compound	symmetry	system	theory	average volume per atom [Å^3/atom]	experimental value
La₂GdO₃ (lanthanum gadolinium oxide)	P-3m1	-	r2SCAN	16.2	-
AuSc₇Hf₁₆N₁₆ (gold scandium hafnium nitride)	Fmmm	-	r2SCAN	14.1	-
Th₃AsN₃	R3m	-	r2SCAN+rVV10	19.4	-
Pu₃O₄Te	P4/mmm	-	r2SCAN	17.6	-
CuInO3	R3m	-	r2SCAN	11.3	-
intermetallic MgAg₃Al	P4/mmm	-	r2SCAN	17.0	-
Ag₈GaAl₇Te₁₆ (silver gallium aluminum telluride)	I-4	-	HSEsol	29.8	-
Pb15IrTe24	P1	-	r2SCAN+rVV10	33.3	-
Sm₂GaTe (samarium gallium telluride)	R-3m	-	r2SCAN	29.1	-
HgCr2Se4	Fd-3m	-	r2SCAN	22.7	-
MoCrB₂ (molybdenum chromium boride)	Amm2	-	r2SCAN	9.5	-
La2CoC	Immm	-	r2SCAN+rVV10	24.3	-
NaLaPdO₃ (sodium lanthanum palladium oxide)	P-1	-	r2SCAN	14.5	-
Mo	-	-	r2SCAN+rVV10	15.5	volume = 15.58 Å³/atom (diffraction)
CdAl4P4Se	R3m	-	r2SCAN+rVV10	21.7	-
CdGaAsS	R3m	-	r2SCAN+rVV10	23.6	-
HgZn7In16O32	P-43m	-	r2SCANh	12.8	-
Th	Fm-3m	no spin	r2SCAN	32.0	Th (Fm-3m): volume = 32.86 Å³/atom (diffraction)
delafossite AgFeO2	R-3m	-	HSE06	12.5	volume = 12.39 Å³/atom (diffraction)
HoVO₄ (holmium vanadium oxide)	I4₁/amd	-	r2SCAN+rVV10	13.0	volume = 12.98 Å³/atom (diffraction)
Pt3Zn2	P-3m1	-	r2SCAN	15.5	-
LiNb₂O₄ (lithium niobium oxide)	Pnnm	-	r2SCAN	11.2	-
Ag2GeTeS2	Imm2	-	r2SCAN+rVV10	24.8	-
LiSn32Te32	P-43m	no spin	r2SCAN+rVV10	31.5	-
UNi5	F-43m	-	r2SCAN	12.6	-
La₅Ge₂Bi₂	Cmce	-	r2SCAN+rVV10	32.1	-
RbUBr₆ (rubidium uranium bromide)	R-3	-	r2SCAN+rVV10	34.4	-
CrAs	F-43m	-	r2SCAN	22.4	CrAs (Pnma): volume = 15.57 Å³/atom (diffraction)
Y2Ir3Si5	Ibam	-	LDA	16.0	-
Mo₂TeSe₃	P3m1	-	r2SCAN+D4	21.9	-
intermetallic Ho₄Ni₃Zn	Pmm2	-	r2SCAN	20.0	-
Cu₂TiSe₃ (copper titanium selenide)	C2/m	-	r2SCAN+rVV10	19.1	-